Simulation summary

When tetragonal BaLaSb in I4/mmm is calculated with r2SCAN, the computed Eg is 0.00 eV.
We ran HSE06 on a (110) film of Mn2FeGe (about 8 Å thick) and found that its computed Eg is 0.00 eV.
When Ag3PSe4 in I-42m is calculated with M06-SX, the computed Eg is 1.47 eV.
When the (10-11) surface of AlB2-type CrB2 in P6/mmm (7.7 Å film) is calculated with PBEsol, the computed Eg is 0.00 eV. Measurements on bulk CrB2 (P6/mmm) find a band gap of 0 eV (a metal, no gap).
We ran r2SCAN on monoclinic Ti2CSn in C2/m and found that its computed Eg is 0.00 eV.
We ran HISS on an ultrathin sheet of trigonal La2GeI2 in P-3m1 (2 layers thick) and found that its computed Eg is 0.83 eV.
We ran LAK on orthorhombic TiWGe2Si2 in F222 and found that its computed Eg is 0.00 eV.
We ran HSE06 on the rhombohedral B5P2AsSb2(11-20) surface in R3m (film thickness 6.9 Å) and found that its computed Eg is 1.02 eV.
When the monoclinic Pb2HgO2Cl2(010) surface in C2/m (film thickness 3.9 Å) is calculated with r2SCAN, the computed Eg is 3.34 eV.
When the rhombohedral YScAsTe(11-20) surface in R3m (film thickness 4.0 Å) is calculated with HSE06, the computed Eg is 0.00 eV.
We ran r2SCAN on the orthorhombic Pd4Au3(010) surface in Immm (film thickness 7.9 Å) and found that its computed Eg is 0.00 eV.
When monoclinic V2Pt3S3Se7 in Cm is calculated with HSE06+D3(BJ), the computed Eg is 0.50 eV.
When the (100) surface of Hg3STe2 in Imm2 (8.9 Å film) is calculated with PBEsol, the computed Eg is 0.71 eV.
We ran HSE06 on the orthorhombic SrZnGa2(001) surface in Cmcm (film thickness 10.1 Å) and found that its computed Eg is 0.00 eV.
We ran r2SCAN+SOC on the orthorhombic TaIr(100) surface in Pmma (film thickness 13.7 Å) and found that its computed Eg is 0.00 eV.
When the tetragonal Mg3Pd2In(110) surface in P4/mmm (film thickness 8.7 Å) is calculated with r2SCAN+SOC, the computed Eg is 0.00 eV.
When the B2 LaTl(110) surface (film thickness 11.1 Å) is calculated with r2SCAN+SOC, the computed Eg is 0.00 eV.
When Na4AlGa3P4H4 in Cm is calculated with HSE06, the computed Eg is 2.79 eV.
We ran HSE06 on the monoclinic RbKSe5(010) surface in Cm (film thickness 8.4 Å) and found that its computed Eg is 1.79 eV.
When monoclinic Ta2S3 in P21/m is calculated with HSE03, the computed Eg is 0.00 eV.
When the orthorhombic AuCu2Zn(110) surface in Pmmm (film thickness 4.4 Å) is calculated with r2SCAN, the computed Eg is 0.00 eV.
When the cubic AgS2(001) surface in Pa-3 (film thickness 12.2 Å) is calculated with HSE06, the computed Eg is 0.00 eV.
We ran HSE06 on monoclinic Fe4As4Sb3P in Cm (remark: doubtful) and found that its computed Eg is 0.71 eV.
We ran HSE06 on the ilmenite ZnSnO3(10-11) surface (film thickness 4.4 Å) and found that its computed Eg is 3.29 eV. As measured, bulk ZnSnO3 (R-3) has a band gap of 3.7 eV (powder, optical absorption).